Crystal  Symmetry  expt.  Method  Average volume per atom [Å3/atom]
Cs2Hg6S7  P42nm  volume = 27.62 Å³/atom (215 K, diffraction)  revPBE  31
CdEr2S4 spinel  -  volume = 24.42 Å³/atom (diffraction)  PBE0  25
KTA (KTiO5As)  -  volume = 14.43 Å³/atom (293 K, diffraction)  revPBE  16
orthorhombic ScLaO3  -  volume = 13.31 Å³/atom (diffraction)  revPBE  14